First-principles data

Sr2CoMnO5 (P4/mmm), ε = +2.4% along [001], all other strain components zero; revPBE; electronic DOS in a window of about ±0.2 eV centered on the Fermi energy: 0.660 states/eV per atom; spin polarization near the Fermi level: -71.04 %; maximum local spin moment: 3.248 Bohr magnetons; E(ε) − E(0): 4.892 meV per atom; axial stress under uniaxial loading (tensile positive): 4.681 GPa
In2Ga2SbAs2P (Pmm2); PBE; computed Eg: 0.00 eV
Hg2SSe (P3m1), -2.4% biaxial strain in the (0001) plane; PBEsol; (0001) out-of-plane strain: 2.290 %
B2PN, 2D sheet, in-plane εxx = εyy = +1.5%; r2SCAN; valence band maximum below the vacuum level: 5.22 eV
Sc5Al2P7 (C2/m), under biaxial strain of +2% in the (010) plane; LAK; computed Eg: 0.00 eV
Hg3SSe2 (I-4m2); r2SCAN; C44: 20.35 GPa; Poisson's ratio (Voigt–Reuss–Hill average): 0.382; polycrystalline longitudinal sound velocity: 3.027 km s⁻¹; aggregate shear-wave velocity VS: 1.324 km s⁻¹; Debye characteristic temperature from elastic data: 145.6 K
PtNiGa2 (P4/mmm), under biaxial strain of -1.2% in the (001) plane; PBEsol; volume per atom: 13.3 Å3/atom
In4PAs2Sb (R3m), under biaxial strain of +3% in the (0001) plane; PBEsol; lattice parameter a: 4.474 angstrom; unit cell dimension c: 41.88 angstrom; calculated density: 5.227 g cm⁻³; average distance from each atom to its closest neighbor: 2.645 angstrom; smallest first-neighbour distance of indium: 2.560 angstrom; maximum first-shell bond length around indium: 2.824 angstrom
Co2PtPd2Ni3 (Pmm2), +1.5% [001]/[100] shear strain; PBEsol; magnetization M: 0.88 μB per atom
Li2NbOsO6 (R3); r2SCAN (remark: doubtful: it includes the strain energy of another functional's geometry); formation energy from the elements: -2.09 eV/atom
wurtzite InSb; PBEsol; volume per atom: 34.6 Å3/atom; vs expt.: InSb (F-43m): volume 33.85 Å³/atom (diffraction)
Zr4CoCu (I422); PBE; volume per atom: 18.6 Å3/atom
FeCoPd2 (Pmmm); SevenNet-0 (machine-learned potential); polycrystalline shear modulus in the Voigt-Reuss-Hill approximation: 39.13 GPa; VRH Young's modulus: 105.6 GPa; Poisson's ratio (Voigt–Reuss–Hill average): 0.349; polycrystalline longitudinal sound velocity: 4.112 km s⁻¹; aggregate shear-wave velocity VS: 1.978 km s⁻¹; Debye characteristic temperature from elastic data: 277.4 K
ZrMg3 (Pm-3m); LDA; electronic DOS in a window of about ±0.2 eV centered on the Fermi energy: 0.919 states/eV per atom; Fermi-surface average of vF: 3.426 10⁵ m/s
SnPb3Se2Te2 (Pm); rev-vdW-DF2; mean distance between the lead site and the 3 closest atoms: 3.107 angstrom
Ta2VMoP4 (Pm), +2% uniaxial strain along [010]; PET-OMAD-S (machine-learned potential); E(ε) − E(0): 3.348 meV per atom; axial stress under uniaxial loading (tensile positive): 3.604 GPa
MgZnO2 (Pmn21); rigid-ion Morse (force field); polycrystalline shear modulus in the Voigt-Reuss-Hill approximation: 33.82 GPa; VRH Young's modulus: 93.67 GPa
Ge2CO6 (C222); PBE; volume per atom: 13.4 Å3/atom
InGaP2 (P-4m2), using the InGaAs2 cell parameters; PET-OMat-S (machine-learned potential); bulk modulus B: 33 GPa
YSc2N3 (P2/m); PBEsol; volume per atom: 12.2 Å3/atom
Al3ScN4 (P-43m), uniaxial [110] strain of +0.8%; PET-MAD-S 1.6+D3(BJ) (machine-learned potential); E(ε) − E(0): 0.527 meV per atom; axial stress under uniaxial loading (tensile positive): 1.904 GPa
Sc3InN4 (P21/m); rev-vdW-DF2 (remark: doubtful: it includes the strain energy of another functional's geometry); formation energy from the elements: -1.54 eV/atom
ZnSnO2 (P4mm); r²SCAN+D3(BJ); formation energy from the elements: -1.26 eV/atom
TiO2 (P6222); PET-MAD-S 1.6 (machine-learned potential); volume per atom: 19.8 Å3/atom; vs expt.: TiO2 (P42/mnm): volume 10.39 Å³/atom (300 K, diffraction)